Simulation summary

SevenNet-0 (machine-learned potential) predicts that orthorhombic Sn₂HfSiO₈ [Cmm2] has a formation enthalpy of -2.32 eV/atom.
LDA gives rhombohedral Sc₂InGaO₆ [R3] an average electron effective mass of 0.43 mₑ.
MACE-MPA-0 (machine-learned potential) gives orthorhombic HfZr₃Se₈ [C222] a volume of 27.5 Å^3/atom.
PBEsol gives cubic V₆GeSi [Pm3̄] a density of states within about 0.2 eV of the Fermi energy of 1.395 states/eV per atom.
PBE0@PBE predicts that α-CdSO4 [Pmn21] (-4.5% uniaxial strain along [001]) has a calculated direct band gap of 5.947 eV.
PBEsol predicts that gallium nitride ((112̄0) biaxial strain, ε = +3%) has a strain energy per atom of 23.90 meV atom⁻¹ and a ⟨σ∥⟩ (tension positive) of 10.73 GPa.
PET-OMAD-S+D3(BJ) (machine-learned potential) predicts that cubic BaTiO3 [Pm-3m] has a volume of 12.3 Å^3/atom. Measurements on it find a volume of 12.86 Å³/atom (diffraction).
MACE-MPA-0+D3(BJ) (machine-learned potential) predicts that trigonal BiSbCl₃I₃ [P3] has a lowest ω_opt(Γ) (< 0 if imaginary) of 40.72 cm^-1.
HSE06@PBE predicts that monoclinic Mg₃CdZn₂Te₆ [Pm] has a calculated direct band gap of 2.059 eV.
SevenNet-l3i5 (machine-learned potential) gives SrCaHfNbO6 [F-43m] a volume of 13.8 Å^3/atom.
PBEsol gives monoclinic Pb₂CGe [Cm] ((100) biaxial strain, ε = -3%) (remark: doubtful) a density of states within about 0.4 eV of the Fermi energy of 0.326 states/eV per atom and a strain energy per atom of 11.85 meV atom⁻¹.
mBJ gives cubic stannous fluoride [Fm3̄m] a calculated direct band gap of 4.404 eV.
GW (G₀W₀@PBEsol) gives monoclinic GeSiO₄ [P2₁/c] a calculated band-gap energy of 5.51 eV.
PBEsol predicts that tetragonal Sc₂CuZnSi₄ [P4̄m2] has a volume of 15.2 Å^3/atom.
LAK predicts that tetragonal SrCu₂B₂O₆ [I4/mcm] (remark: not the ground state) has a net magnetization of 0.18 Bohr magnetons per atom.
PET-OMAD-S (machine-learned potential) gives Sn3Ge3N8 [R3] a volume of 13.1 Å^3/atom.
r2SCAN predicts that an isolated sheet of Ga₂SeS (remark: doubtful) has an electron affinity χ of 3.72 eV.
PBEsol predicts that alpha-tantalum hemicarbide [P3̄m1] ((0001) biaxial strain, ε = +2.4%) has an a of 3.171 Å, a c of 4.858 Å, a mass density of 14.68 g/cc, an avg. NN distance rNN of 2.202 Å, a shortest C–neighbor distance in the first coordination shell of 2.202 Å and a longest C bond length in the first coordination shell of 2.202 Å. Experimentally, unstrained Ta2C (P-3m1) has a density of 15.1 g/cm³ (298 K). Experimentally, unstrained Ta2C (anti-CdI2 type, P-3m1) has a = 3.104, c = 4.939 Å (neutron powder diffraction).
SevenNet-l3i5 (machine-learned potential) gives monoclinic WSiC₂ [Pm] (uniaxially strained by +1.5% along [010]) a volume of 11.7 Å^3/atom.
PET-OMat-S (machine-learned potential) predicts that C14 HfFe₂ has a formation enthalpy of -0.30 eV/atom.
PET-MAD-S 1.6 (machine-learned potential) gives hexagonal Li₉Sn₄ [P6₃/mmc] ((0001) biaxial strain, ε = +1.6%) a volume of 19.5 Å^3/atom.
PBE gives orthorhombic Pb₂LaNbO₆ [Pmm2] (uniaxially strained by -2% along [001]) a volume of 18.1 Å^3/atom.
GW (G₀W₀@PBEsol) predicts that YScSi2O7 [C2] (+2% biaxial strain in the (010) plane) has a calculated direct band gap of 7.271 eV.
r2SCAN+rVV10 predicts that demicheleite-(Cl) (bismuth sulfochloride) (uniaxially strained by -3% along [010]) has an average electron effective mass of 0.66 mₑ.